Simulation summary

Experiment gives unstrained RuO2 (rutile, P42/mnm) a density of 6.97 g/cm³. Experiment gives unstrained RuO2 (tetragonal, P42/mnm) a = 4.49, c = 3.11 Å. DFT (PBEsol) gives rutile RuO2 (under biaxial strain of -1.2% in the (001) plane) a cell parameter a of 4.415 Å, a cell parameter along the c axis of 3.121 Å, a density of 7.264 g/cm3, an avg. NN distance r_NN of 1.919 Å, a shortest Ru–neighbor distance in the first coordination shell of 1.919 Å and a d_max from Ru to its first coordination shell of 1.970 Å. Experimentally, K2CdSe2O6 (R-3m) has a band gap of 4.77 eV (powder, UV-vis diffuse reflectance). PBE+D3(BJ) predicts that K2CdSe2O6 [R-3m] has a calculated bandgap energy of 4.17 eV. Stillinger-Weber (force field) predicts that ordered Cd0.75Hg0.25Te [P3m1] (under biaxial strain of +0.5% in the (0001) plane) has a V/N of 34.1 Å3/atom. SevenNet-l3i5 (machine-learned potential) gives the gold bismuth selenide AuBiSe4 [P2/m] a formation energy from the elements of -0.17 eV per atom. DFT (PBE) gives the strontium tantalum tin oxide Sr2TaSnO6 [Fm-3m] a density of 6.429 g/cm3, an avg. NN distance r_NN of 2.208 Å, a cell parameter a of 8.386 Å and an average distance from the Ta site to its 6 nearest neighbors of 1.993 Å. MACE-MPA-0 (machine-learned potential) predicts that hexagonal MoP has a wavenumber of the lowest-lying optical phonon at the Brillouin zone centre (negative if imaginary) of 197.7 cm^-1. DFT (PBEsol) gives GaAl3N4 [C2/m] (-2% biaxial strain in the (001) plane) a directionally averaged hole effective mass (harmonic mean) of 0.538 m_0, an E(ε) − E(0) of 10.88 meV per atom and a direction-averaged in-plane stress σ_ip (positive for tension) of -8.732 GPa. DFT (PBE) predicts that AgGeN [P63mc] has a formation energy from the elements of 0.30 eV per atom. DFT (PBEsol) predicts that the tin copper telluride Sn2Cu5Te7 [C2] ([001] axis strained uniaxially by -3%) has a d_max from Cu to its first coordination shell of 2.538 Å and a mean lateral strain ε_lat of 1.148 %. SevenNet-0 (machine-learned potential) gives W2SO9 [Cmmm] (remark: without LO-TO splitting) a highest-frequency Γ mode without LO–TO splitting of 947 cm^-1. DFT (PBE) gives ordered In0.5Al1.5O3 [R-3] (ordered, space group R-3, 12% unlike pairs) a V/N of 9.8 Å3/atom. PET-OMat-S (machine-learned potential) gives a 2D sheet of TiPBr (uniaxially strained in-plane by +3%, normal to a shortest lattice vector) an E(ε) − E(0) of 9.377 meV per atom and a 2D uniaxial stress σ (positive in tension) of 3.285 N/m. DFT-LDA predicts that Ge2SiC [P3m1] (under biaxial strain of +1.5% in the (0001) plane) has an E(ε) − E(0) of 3.970 meV per atom and a direction-averaged in-plane stress σ_ip (positive for tension) of 3.034 GPa. MACE-MPA-0 (machine-learned potential) gives CuZnPb2O6 [R3] a V/N of 12.5 Å3/atom. As measured, Se (P21/c) at ambient pressure has a volume of 30.28 Å³/atom (diffraction). DFT (r2SCAN) gives Se [C2/m] (at 2 GPa) a V/N of 22.2 Å3/atom. DFT (PBE) predicts that intermetallic NiAg [R-3m] has a density of 9.644 g/cm3, an avg. NN distance r_NN of 2.713 Å, a cell parameter a of 2.741 Å, a cell parameter along the c axis of 13.22 Å and an average distance from the Ag site to its 12 nearest neighbors of 2.727 Å.